| Compound | Symmetry | Functional | Volume [Å³ per atom] | measured |
|---|---|---|---|---|
| NiRh4CuIn2 | P4/mmm | DFT (r2SCAN) | 15 | - |
| C7H9BrCuN | C2/c | r²SCAN+rVV10 | 10 | volume 11.06 Å³/atom (298 K, diffraction) |
| CaIrSiN | P4/nmm | DFT (r2SCAN) | 16 | - |
| VAlAsO | P4/nmm | DFT (r2SCAN) | 14 | - |
| TiNiRhPt | Pmmm | DFT (r2SCAN) | 14 | - |
| CaLuCuTe3 | P21/m | r²SCAN+rVV10 | 28 | - |
| K2ZnPu3O12 | P-1 | r²SCAN+U | 17 | - |
| C15H14ClN3O5 | P-1 | r²SCAN+rVV10 | 9 | - |
| NaZnHf2F11 | C2/m | DFT (r2SCAN) | 14 | - |
| Mg7Ir2Au2 | P-1 | DFT (r2SCAN) | 18 | - |
| Li2InGaTe4 | I-4 | r²SCAN+rVV10 | 31 | - |
| ZnTcF6 | R-3 | DFT (r2SCAN) | 13 | - |